First-principles data

Within AM05, VCrPt4 [Pmmm] (+3% uniaxial strain along [010], other dimensions held) is found to have a DOS near EF (about ±0.2 eV) of 0.905 states/eV per atom, a spin polarisation in the vicinity of the Fermi level of 17.70 % and a maximum local spin moment of 1.879 Bohr magnetons.

Within rSCAN, C54-titanium disilicide (+1.2% strain applied along the [100] axis) is found to have a DOS near EF (about ±0.2 eV) of 0.345 states/eV per atom.

Within r2SCAN-L, the Ti-W-Al compound Ti2WAl [P4/mmm] is found to have a DOS near EF (about ±0.2 eV) of 0.596 states/eV per atom and a Fermi velocity averaged over the Fermi surface of 3.937 10⁵ m/s.

V4Cr [R-3m] (+1.5% shear strain between [11-20] and [0001]) was studied in HSE06, where its DOS near EF (about ±0.2 eV) equals 0.917 states/eV per atom, its E_strained − E_unstrained equals 0.471 meV atom⁻¹ and its tangential stress equals 0.866 GPa.

Within TPSS, Ti3Ru2Cu [P4/mmm] is found to have a DOS near EF (about ±0.2 eV) of 0.723 states/eV per atom.

Within BEEF-vdW, barium cadmium sulfide (BaCd3S4) [P4/mmm] (2 GPa) is found to have a DOS near EF (about ±0.2 eV) of 0.196 states/eV per atom.

Within LDA, Ge3Sn6C [R3m] is found to have a DOS near EF (about ±0.2 eV) of 0.128 states/eV per atom.

the Ca-Mg-Pd compound Ca2MgPd2 [Immm] was studied in LDA, where its DOS near EF (about ±0.2 eV) equals 0.406 states/eV per atom.

the V-Mo compound V5Mo2 [R-3m] was studied in PBEsol (remark: doubtful), where its DOS near EF (about ±0.2 eV) equals 1.216 states/eV per atom.

Within HSE06, TiHfCN [P4mm] is found to have a DOS near EF (about ±0.2 eV) of 0.180 states/eV per atom.

Within PBEsol, the Ca-In-Zn compound CaIn3Zn [I4mm] is found to have a DOS near EF (about ±0.2 eV) of 0.227 states/eV per atom, a polarization-averaged intraband plasma energy of 4.842 eV, a ħω_p,ab of 5.592 eV, an ωp ∥ c of 2.789 eV, a direction-averaged ρλ of 22.03 10⁻¹⁶ Ω m² and a basal-plane resistivity scaling figure of merit (ρ0λ) of 16.98 10⁻¹⁶ Ω m².

Within WC, Mg2NiAg [P4/mmm] is found to have a DOS near EF (about ±0.2 eV) of 0.460 states/eV per atom and a Fermi velocity averaged over the Fermi surface of 6.372 10⁵ m/s.

the Mg-La-Ag compound Mg2LaAg [F-43m] was studied in optB86b-vdW, where its DOS near EF (about ±0.2 eV) equals 0.553 states/eV per atom and its Fermi velocity averaged over the Fermi surface equals 3.486 10⁵ m/s.

the Al-Sn compound Al5Sn [Cmmm] (in the unit cell of Al5Ge) was studied in AM05, where its DOS near EF (about ±0.2 eV) equals 0.399 states/eV per atom.

Within r2SCAN-L, the Cr-Ni compound CrNi2 [Immm] (in the unit cell of MoNi2) is found to have a DOS near EF (about ±0.2 eV) of 1.132 states/eV per atom and a Fermi velocity averaged over the Fermi surface of 2.397 10⁵ m/s.

Nb (niobium metal) [R-3m] was studied in r2SCAN, where its DOS near EF (about ±0.2 eV) equals 1.435 states/eV per atom, its Fermi velocity averaged over the Fermi surface equals 5.842 10⁵ m/s, its polarization-averaged intraband plasma energy equals 9.247 eV, its ħω_p,ab equals 9.105 eV, its ωp ∥ c equals 9.524 eV and its direction-averaged ρλ equals 3.946 10⁻¹⁶ Ω m². Measurements on Nb (Im-3m) find a plasma energy of 7.91 eV (from infrared Drude fit, optical), a plasma energy of 7.21 eV (from infrared Drude fit, optical) and a product of resistivity and mean free path of 3.7 10⁻¹⁶ Ω m² (the empirical constant of Goodman and Kuhn).

Within PBEsol, the Sr-Au-Bi compound SrAuBi [I4_1md] is found to have a DOS near EF (about ±0.2 eV) of 0.427 states/eV per atom.

Hf3S3Se2Te [P3m1] was studied in optB88-vdW, where its DOS near EF (about ±0.2 eV) equals 0.190 states/eV per atom.

TiNbN2 [I41/amd] was studied in LDA, where its DOS near EF (about ±0.2 eV) equals 0.454 states/eV per atom.

Hf2V3Pt [R-3m] (+0.75% uniaxial strain along [0001]) was studied in PBEsol, where its DOS near EF (about ±0.2 eV) equals 0.797 states/eV per atom, its E_strained − E_unstrained equals 0.580 meV atom⁻¹ and its uniaxial normal stress (compression negative) equals 1.752 GPa.

Within vdW-DF3-opt1, TaHf2CN2 [I4mm] (in the unit cell of Hf2ZrCN2) is found to have a DOS near EF (about ±0.2 eV) of 0.282 states/eV per atom.

Within PBEsol, the Ba-Mg-Pd-Zn compound BaMgPd2Zn [I-4m2] is found to have a DOS near EF (about ±0.2 eV) of 0.376 states/eV per atom, a polarization-averaged intraband plasma energy of 4.082 eV, a ħω_p,ab of 4.494 eV, an ωp ∥ c of 3.096 eV, a direction-averaged ρλ of 19.58 10⁻¹⁶ Ω m² and a basal-plane resistivity scaling figure of merit (ρ0λ) of 16.63 10⁻¹⁶ Ω m².

the Pd-Au-In compound Pd2AuIn4 [C2/m] was studied in r2SCAN, where its DOS near EF (about ±0.2 eV) equals 0.390 states/eV per atom.

Within r2SCAN, scandium hafnium nitride (ScHf2N) [Cmmm] (in the unit cell of ScTi2N) is found to have a DOS near EF (about ±0.2 eV) of 0.677 states/eV per atom, a Fermi velocity averaged over the Fermi surface of 3.994 10⁵ m/s, a polarization-averaged intraband plasma energy of 5.089 eV and a direction-averaged ρλ of 9.466 10⁻¹⁶ Ω m².

SrPd2Ga3 [P6/mmm] was studied in r2SCAN, where its DOS near EF (about ±0.2 eV) equals 0.516 states/eV per atom, its polarization-averaged intraband plasma energy equals 5.682 eV, its ħω_p,ab equals 5.788 eV, its direction-averaged ρλ equals 11.46 10⁻¹⁶ Ω m², its basal-plane resistivity scaling figure of merit (ρ0λ) equals 10.82 10⁻¹⁶ Ω m² and its out-of-plane (c-axis) ρλ product equals 12.98 10⁻¹⁶ Ω m².

MoC (molybdenum monocarbide) [Cmcm] (12 GPa) was studied in HSE06, where its DOS near EF (about ±0.2 eV) equals 0.355 states/eV per atom and its Fermi velocity averaged over the Fermi surface equals 7.557 10⁵ m/s.

the Y-Pd-Sn compound YPdSn [P-62m] was studied in vdW-DF-cx, where its DOS near EF (about ±0.2 eV) equals 0.378 states/eV per atom.

Within optB88-vdW, InNb4C2P [P-6m2] is found to have a DOS near EF (about ±0.2 eV) of 0.449 states/eV per atom.

Within HSE06, the Mg-Rh-Cd compound Mg4RhCd [P4/mmm] is found to have a DOS near EF (about ±0.2 eV) of 0.263 states/eV per atom.

the La-Ti-Pt-Al compound LaTiPt2Al [I-4m2] (in the unit cell of SrTiPt2Al) was studied in SCAN, where its DOS near EF (about ±0.2 eV) equals 1.004 states/eV per atom.

ReHf2S3Te3 [P3m1] was studied in vdW-DF-cx, where its DOS near EF (about ±0.2 eV) equals 0.406 states/eV per atom.

the Ta-In compound Ta7In [Fm-3m] was studied in r2SCAN (remark: doubtful: the average over energy may be far from the value at the Fermi level itself, and can even change the other way), where its DOS near EF (about ±0.2 eV) equals 1.096 states/eV per atom.